First-principles data

RbCoF3 (space group Pm-3m) by BLYP (remark: the highest of several) -> LO(Γ) frequency 397 cm-1
KBiSe2 (space group R-3m) by BEEF-vdW -> length of lattice vector a 4.352 angstrom, lattice parameter c 23.405 angstrom [experiment: a = 4.264, c = 23.029 Å (298 K, synchrotron powder diffraction)]